Calculated properties

Task: estimate the r²SCAN result for alpha-PuSi₂ (remark: not the ground state; doubtful: the cell isn't fully relaxed).
Answer: volume per atom 18.8 Å^3/atom
Experimentally, it has a volume of 17.99 Å³/atom (diffraction).

Q: What does r²SCAN+D3(BJ) give for 2H beta-GaSe (+1% strain applied along the [112̄0] axis)?
A: The volume per atom is 24.7 Å^3/atom.
In experiments on unstrained GaSe (P63/mmc), the volume is 24.13 Å³/atom (diffraction).

Q: What does SevenNet-0 (machine-learned potential) give for CuIn₂PSe₂ (I4̄m2)?
A: The volume per atom is 25.7 Å^3/atom.

Q: What does GGA-PBEsol give for In₂Se (Pnnm) (at a pressure of 8 GPa)?
A: The volume per atom is 23.3 Å^3/atom.

Q: What does r²SCAN give for SO3 (P6322)?
A: The volume per atom is 7.4 Å^3/atom.
In experiments on SO3 (Pna21), the volume is 14.49 Å³/atom (diffraction).

Q: What does PET-OMat-S (machine-learned potential) give for W₂Mo₈AlNi (P1̄)?
A: The volume per atom is 15.4 Å^3/atom.

Q: What does GGA-PBEsol give for LiGeBiTe3 (P3m1)?
A: The volume per atom is 27.7 Å^3/atom.

Task: estimate the r²SCAN result for post-perovskite Fe₂O₃ ((010) plane strained biaxially by -2.4%).
Answer: volume per atom 9.3 Å^3/atom
Experiment gives unstrained Fe2O3 (R-3c) a volume of 10.09 Å³/atom (diffraction).

Q: What does HSE give for SbTiO₃ (R3m)?
A: The volume per atom is 13.8 Å^3/atom.

Task: estimate the GGA-PBEsol result for beta-cristobalite SiO₂ (I4̄2d) ((100) plane strained biaxially by -2.4%).
Answer: volume per atom 14.3 Å^3/atom
As measured, unstrained SiO2 (P3121) has a volume of 12.58 Å³/atom (diffraction).

Task: estimate the GGA-PBEsol result for Al4PAsBiSb (Pm).
Answer: volume per atom 25.9 Å^3/atom

Task: estimate the EAM (force field) result for PdAg₆ (R3̄m) (at a pressure of 10 GPa).
Answer: volume per atom 15.7 Å^3/atom

Q: What does GGA-PBEsol give for Ba4Se3 (R-3m)?
A: The volume per atom is 40.0 Å^3/atom.

Q: What does rVV10 give for C7H9NO2S (P1) (at 3 GPa) (remark: doubtful: the cell isn't fully relaxed)?
A: The volume per atom is 8.3 Å^3/atom.
In experiments on C7H9NO2S (P1) at ambient pressure, the volume is 10.14 Å³/atom (295 K, diffraction).

Task: estimate the PBEsol+D3(BJ)-ATM result for Nb₂Se₃ (P2₁/m) ((100) plane strained biaxially by +1.2%).
Answer: volume per atom 19.1 Å^3/atom
In the lab, unstrained Nb2Se3 (P21/m) shows a volume of 20.02 Å³/atom (diffraction).

Task: estimate the GGA-PBEsol result for double perovskite Sr₂AlTaO₆ (-1% strain applied along the [110] axis).
Answer: volume per atom 11.7 Å^3/atom

Q: What does GGA-PBEsol give for CoRhNi₄Al₈ (P2/m)?
A: The volume per atom is 13.1 Å^3/atom.

Task: estimate the MACE-MPA-0 (machine-learned potential) result for In₂Ga₃P₅ (Imm2) ((100) plane strained biaxially by +1.6%).
Answer: volume per atom 23.6 Å^3/atom

Q: What does GGA-PBEsol give for CoPt₃GeSi₃ (Pm) ((010) plane strained biaxially by -1.6%)?
A: The volume per atom is 14.1 Å^3/atom.

Q: What does r²SCAN+D4 give for PICl₆ (P4̄2₁m)?
A: The volume per atom is 30.6 Å^3/atom.

Task: estimate the MACE-MPA-0 (machine-learned potential) result for TiMnIrSn (F-43m).
Answer: volume per atom 15.6 Å^3/atom

Q: What does r²SCAN give for Ag₂CoSiTe₄ (I4̄2m)?
A: The volume per atom is 29.2 Å^3/atom.

Q: What does GGA-PBEsol give for ZrTi2PdSi4 (Pm) (+2.4% biaxial strain in the (010) plane)?
A: The volume per atom is 15.6 Å^3/atom.

Task: estimate the r²SCAN result for Ba₂Sr₂Se₃Te (I4/mmm) (at a pressure of 8 GPa).
Answer: volume per atom 30.9 Å^3/atom

Q: What does GGA-PBEsol give for Zr₃Ga₂ (P4/mbm)?
A: The volume per atom is 19.3 Å^3/atom.
As measured, it has a volume of 19.94 Å³/atom (diffraction).

Task: estimate the GGA-PBEsol result for Pb₄SSe₂Te (C2/m).
Answer: volume per atom 28.9 Å^3/atom

Task: estimate the GGA-PBEsol result for LiCu₂F₆ (P321) (remark: doubtful).
Answer: volume per atom 10.4 Å^3/atom

Q: What does r²SCAN give for Ta2TiSi3C6 (P3m1) (+2% biaxial strain in the (11-20) plane)?
A: The volume per atom is 12.4 Å^3/atom.

Task: estimate the HSE result for Cd₂InSbO₆ (R3) (+2.25% strain applied along the [0001] axis).
Answer: volume per atom 12.7 Å^3/atom

Q: What does HSE give for NiCu2 (Cmcm)?
A: The volume per atom is 11.4 Å^3/atom.

Task: estimate the DFT-LDA result for simple cubic P.
Answer: volume per atom 14.0 Å^3/atom
When P (Cmce) is measured, the volume is 19.03 Å³/atom (293 K, diffraction).

Task: estimate the GGA-PBEsol result for SrMnSb₂ (P4/nmm) ((001) plane strained biaxially by +0.75%).
Answer: volume per atom 26.5 Å^3/atom